Simulation summary

r2SCAN+U run on Mn3TiO8 [Pm] (remark: without LO-TO splitting) finished: highest-frequency Γ mode without LO–TO splitting = 810 cm⁻¹
PBE0 run on RbTlEr4Ta2W4O24 [P-1] (remark: without LO-TO splitting) finished: highest-frequency Γ mode without LO–TO splitting = 1021 cm⁻¹
r2SCAN meta-GGA run on HfTi2GeO8 [C2, #5] (remark: without LO-TO splitting) finished: highest-frequency Γ mode without LO–TO splitting = 830 cm⁻¹
HSE06 hybrid DFT run on Si7Se12S2 [I-4, #82] (remark: without LO-TO splitting) finished: highest-frequency Γ mode without LO–TO splitting = 539 cm⁻¹
r2SCAN meta-GGA run on SiO2 [Fdd2, #43] (remark: without LO-TO splitting) finished: highest-frequency Γ mode without LO–TO splitting = 1255 cm⁻¹ [experiment: SiO2 (rutile (stishovite), P42/mnm): highest zone-centre phonon 967 cm⁻¹ (Raman scattering)]
r2SCAN+U run on Na5Cu3Ti4O12 [C2/m, #12] (remark: without LO-TO splitting) finished: highest-frequency Γ mode without LO–TO splitting = 748 cm⁻¹
r2SCAN meta-GGA run on SmAcBe2O5 [Cc, #9] (remark: without LO-TO splitting) finished: highest-frequency Γ mode without LO–TO splitting = 878 cm⁻¹
r2SCAN meta-GGA run on RbBa2HfO4F [I4/mcm] (remark: without LO-TO splitting) finished: highest-frequency Γ mode without LO–TO splitting = 733 cm⁻¹
HSEsol run on AcAs [Fm-3m, #225] (remark: without LO-TO splitting) finished: highest-frequency Γ mode without LO–TO splitting = 102 cm⁻¹
r2SCAN+U run on Na3CaFe2(PO4)3 [C2/c, #15] (remark: without LO-TO splitting) finished: highest-frequency Γ mode without LO–TO splitting = 1144 cm⁻¹
r2SCANh run on orthorhombic Lu2W3O12 (remark: without LO-TO splitting) finished: highest-frequency Γ mode without LO–TO splitting = 1041 cm⁻¹
HSE06 hybrid DFT run on KCu2ScB2S6 [P-3, #147] (remark: without LO-TO splitting) finished: highest-frequency Γ mode without LO–TO splitting = 849 cm⁻¹
r2SCAN+rVV10 run on K3TaSeS3 [R3m, #160] (remark: without LO-TO splitting) finished: highest-frequency Γ mode without LO–TO splitting = 431 cm⁻¹
r2SCAN meta-GGA run on TlBaLaSi3O9 [P-1, #2] (remark: without LO-TO splitting) finished: highest-frequency Γ mode without LO–TO splitting = 1018 cm⁻¹
r2SCAN meta-GGA run on BeB2S4 [Pc, #7] (remark: without LO-TO splitting) finished: highest-frequency Γ mode without LO–TO splitting = 744 cm⁻¹
r2SCAN+rVV10 run on Rb2ZrAs2 [P4_2/mcm, #132] (remark: without LO-TO splitting) finished: highest-frequency Γ mode without LO–TO splitting = 293 cm⁻¹